{"formula": "type-a KCuF3", "xc": "HSE06+D3", "highest phonon frequency as q → 0 including the nonanalytic term [1/cm]": 565}
{"formula": "α-FeP4", "xc": "optB86b-vdW", "volume [Å3/atom]": 14.4, "experimental value": "FeP4 (C2221): volume = 14.13 Å³/atom (diffraction)"}
{"formula": "ScMn2 Laves phase", "xc": "rVV10", "remark": "in its own antiferromagnetic order", "net spin moment [μ_B/atom]": 0.00}
{"formula": "brownmillerite Sr2Co2O5", "sg": "#46", "xc": "LAK", "C33 [GPa]": 186, "C44 [GPa]": 49.5, "C66 [GPa]": 58.8}
{"formula": "langasite-type Sr3Ga3TaSi2O14", "xc": "r2SCAN+D4", "unit-cell edge length a [angstrom]": 8.277, "c lattice constant [angstrom]": 5.069, "experimental value": "a = 8.293, c = 5.078 Å (diffraction)"}
{"formula": "α-Ti", "sg": "P63/mmc", "xc": "DFT-HSE06", "C33 [GPa]": 229, "C44 [GPa]": 74.0, "C66 [GPa]": 70.5, "experimental value": "C33 = 180.7 GPa (single crystal), C44 = 46.7 GPa (hexagonal, single crystal, 293 K), C66 = 35 GPa (hcp)"}
{"formula": "half-Heusler YPtSb", "xc": "r2SCANh", "calculated VBM–CBM gap [eV]": 0.93, "experimental value": "band gap = 0.16 eV (high-temperature resistivity)"}
{"formula": "V6O13", "sg": "#12", "xc": "r2SCAN+U", "bulk modulus B [GPa]": 177}
{"formula": "CsSbSe2", "sg": "P21/c", "xc": "DFT-r2SCAN", "heat of formation [eV/atom]": -0.85}
{"formula": "rutile FeF2", "sg": "P42/mnm", "xc": "PBE0", "bulk modulus B [GPa]": 104, "experimental value": "bulk modulus = 100 GPa"}
{"formula": "Pb3O4", "sg": "#135", "xc": "HSE06+D3", "heat of formation [eV/atom]": -0.98, "experimental value": "formation enthalpy = -171.7 kcal/mol (red lead, 298 K)"}
{"formula": "ceria (CeO2)", "sg": "Fm-3m", "xc": "vdW-DF-cx", "C33 [GPa]": 348, "C44 [GPa]": 57.8, "C66 [GPa]": 57.8, "experimental value": "C44 = 60 GPa (fluorite, single crystal, 298 K)"}